* ordered Hf0.5Zr0.5TeSe, ultrathin sheet, in-plane εxx = εyy = +1.6%: DFT-PBEsol computed band gap 0.0 eV
* monoclinic MgCd2Zn3O6 (space group Cm), (100) biaxial strain, ε = +2.4%: DFT-PBEsol volume 13 Å³ per atom
* orthorhombic Ca3AsSb (space group Pmm2): LAK lowest optical phonon at the zone centre (negative if imaginary) 78.18 cm⁻¹
* 1T-platinum diselenide (space group P-3m1), (0001) biaxial strain, ε = -1%: PBE+D3(BJ) volume 20 Å³ per atom; vs experiment: unstrained PtSe2 (P-3m1): volume 20.18 Å³/atom (diffraction)
* monoclinic ordered Hf1.5Ti1.5N2O3 (space group Cm), (001) biaxial strain, ε = +1.2%: DFT-r2SCAN (remark: doubtful) hole mass (harmonic mean over directions) 1.559 m_e, energy relative to the unstrained cell 4.585 meV/atom
* tetragonal ordered Cd0.5Zn0.5O (space group P-4m2), +1.5% strain along the [100] axis, no transverse cell relaxation: DFT-PBEsol mean distance to the nearest neighbour 2.046 Å, shortest distance from Cd to its first shell of neighbours 2.198 Å, longest distance from Cd to its first shell of neighbours 2.200 Å
* trigonal ordered GaSe0.5S0.5 (space group P3m1): DFT (LDA) (remark: doubtful: it includes the strain energy of another functional's geometry) energy relative to the P-6m2 order 0.011 meV/atom
* trigonal VTaHfC3 (space group P3m1), same cell size and shape as VTaNbC3: DFT-r2SCAN computed band gap 0.0 eV
* orthorhombic Th2CeO6 (space group Immm), uniaxial strain ∥ [001]: -1.6%: MACE-MPA-0 (machine-learned potential) volume 14 Å³ per atom
* tetragonal ordered MgSe0.8Te0.2 (space group I-4m2): DFT (LDA) bulk modulus 50 GPa
* orthorhombic FeCoNi (space group Imm2), uniaxial strain ∥ [100]: +2%: MEAM (force field) energy relative to the unstrained cell 2.505 meV/atom, uniaxial stress, positive in tension 3.407 GPa
* Heusler MnRu2Si (space group Fm-3m): DFT-PBEsol (remark: not the ground state) formation energy -0.5 eV per atom